tetragonal Al4CoHfIn (P4/mmm) by r²SCAN => incompressibility 118 GPa
hexagonal Cl3NiRb (P6_3/mmc) by PBE => V/N 26.0 A^3/atom; vs experiment: volume = 24.74 Å³/atom (diffraction)
rhombohedral CdCl6InRb3 (R-3c) by r2SCAN+rVV10 => V/N 30.4 A^3/atom
rhombohedral H3NiO3 (R3), compare: mixture by LDA against the same mixture => LDA energy relative to the mixture of competing phases -141 meV atom⁻¹
tetragonal Cs2O4U (I4/mmm), gap: HSE06, wavelength: 589, thickness: 500 by PBE with spin-orbit coupling, by independent particles and with the shift to HSE06's gap, where absorption reaches 1 per μm (remark: by direct transitions alone, 0.56 eV above the indirect gap) => photon energy at α = 1 × 10⁴ cm⁻¹ including spin-orbit coupling (SOC) 3.76 eV
trigonal Al2NbTi3 (P-3m1) by PBE => incompressibility 124 GPa
orthorhombic Al2PbS4 (Cccm) by r2SCAN+rVV10 => incompressibility 46 GPa
cotunnite-type Cl2Sn (Pnma) by HSE06 => theoretical minimum vertical gap between the valence and conduction bands 3.48 eV; vs experiment: band gap = 3.9 eV